Computed values

crystal  space group  system  experimental value  functional  remark  result
In2O3  R-3c  in the unit cell of Ti2O3  unstrained In2O3 (cubic bixbyite, Ia-3): highest zone-centre phonon 628 cm⁻¹ (powder, 300 K, Raman scattering)  PET-OMAD-S (machine-learned potential)  without LO-TO splitting  highest Γ-point phonon frequency 842 1/cm
LiBaGaP2  I-4m2  uniaxially strained by +2% along [001], zero transverse strain  -  HSE06@PBE  -  computed VBM–CBM gap 1.3 eV
Zr2WPtSi4  Pm  -  -  GGA-PBE  -  ΔEf -0.5 eV atom⁻¹
AgGaV2O6  P4/mmm  -  -  GGA-PBEsol  -  mean atomic volume 11 Å^3/atom
CrTiMoN3  P3m1  -  -  MACE-MPA-0 (machine-learned potential)  -  bulk modulus 235 GPa
BaSrIn2O5  Cc  +1.5% uniaxial strain along [100]  -  GGA-PBE  -  electron effective mass 0.27 m_e
MoTe2  -  sheet  -  DFT-LDA  -  lowest q = 0 optical phonon frequency ν_opt (minus sign if imaginary) 118.1 1/cm
HfTiNi2Sn2  Pmn21  +4.5% equibiaxial strain in (100)  -  PET-MAD-S 1.6 (machine-learned potential)  without LO-TO splitting  highest Γ-point phonon frequency 236 1/cm
AuCuSb  Pmm2  -1% biaxial strain in the (001) plane  -  PET-OMAD-S (machine-learned potential)  -  mean atomic volume 18 Å^3/atom
Bi2OSe2  -  two-dimensional structure  -  GGA-PBE  -  ionization potential (IP) 5.3 eV
FeSbSe4  P-6m2  -  -  GGA-PBE  -  magnetic moment 0.3 μB/atom
La4HfTi3O14  R-3m  -1.2% equibiaxial strain in (0001)  -  GGA-PBE  -  mean atomic volume 13 Å^3/atom
Cu2MnBr6  -  two-dimensional structure  -  GGA-PBE  -  average nearest-neighbor distance 2.373 angstrom; distance between the outermost atomic planes 2.981 angstrom; a 6.716 angstrom; Mn-site bond length averaged over the 6 nearest neighbours 2.515 angstrom
W2CoB2  Immm  -  -  r²SCAN  -  DOS within ~0.2 eV of EF 0.464 states/eV per atom
WSTe  R3m  -  -  r2SCAN+D3(BJ)  -  ΔEf -0.5 eV atom⁻¹
ordered GaP0.5As0.5  Pmn21  in the unit cell of In2PAs  -  PET-OMat-S+D3(BJ) (machine-learned potential)  -  bulk modulus 19 GPa
CsAgPb2I6  P4/mmm  -  -  DFT-LDA  doubtful: it includes the strain energy of another functional's geometry  ΔEf -0.7 eV atom⁻¹
PbSi5C3Ge3  P3m1  -  -  revTPSS  doubtful: it includes the strain energy of another functional's geometry  ΔEf 0.4 eV atom⁻¹
Zr2Zn  I4/mmm  -  -  WC  -  DOS within ~0.2 eV of EF 1.090 states/eV per atom; average Fermi velocity 3.285 10⁵ m/s
bcc Fe  Im-3m  -  Debye temperature 453 K (calorimetric, fitted to heat capacity curve)  r²SCAN  -  Debye characteristic temperature from elastic data 426.9 K
Li3V2SbO6  C2/m  -  -  PBE+U  -  maximum local spin moment 1.842 μB
ZnAl2Se4  -  sheet, on the lattice of ZnAl2S4  -  HSE06@PBE  -  computed direct band gap 1.990 eV
SnZrReSe6  P3m1  -  -  GGA-PBEsol  -  magnetic moment 0.1 μB/atom
HfWSi4  C2/m  -  -  PET-MAD-S 1.6 (machine-learned potential)  without LO-TO splitting  highest Γ-point phonon frequency 361 1/cm
Zr3TaC4  Pm-3m  -  -  GGA-PBEsol  -  mean atomic volume 12 Å^3/atom
ordered Hf0.75Ti0.25O2  Cmmm  in the unit cell of Hf3ZrO8  -  SevenNet-l3i5 (machine-learned potential)  -  lowest q = 0 optical phonon frequency ν_opt (minus sign if imaginary) -260.2 1/cm
Ga7P6As  R3m  -  -  GFN1-xTB (tight binding)  -  bulk modulus 67 GPa
ordered W0.75Mo0.25Se2  P-6m2  (0001)-plane biaxial strain: +1%, cell clamped out of plane  -  PBE+D3(BJ)  -  computed VBM–CBM gap 0.8 eV
Ag3VO4  C2/c  -2.25% biaxial strain in the (001) plane, other dimensions held  -  GGA-PBEsol  -  lowest q = 0 optical phonon frequency ν_opt (minus sign if imaginary) 43.27 1/cm
BaMnAu2  P4/mmm  +0.5% biaxial strain in the (110) plane  -  GGA-PBEsol  -  magnetic moment 1.1 μB/atom
ordered In0.75Ga0.25S  -  two-dimensional structure, ε_biax = +0.5% in plane  -  r²SCAN  doubtful  ionization potential (IP) 6.7 eV
Cd2HgTe3  I-4m2  -  -  SevenNet-0 (machine-learned potential)  without LO-TO splitting  highest Γ-point phonon frequency 139 1/cm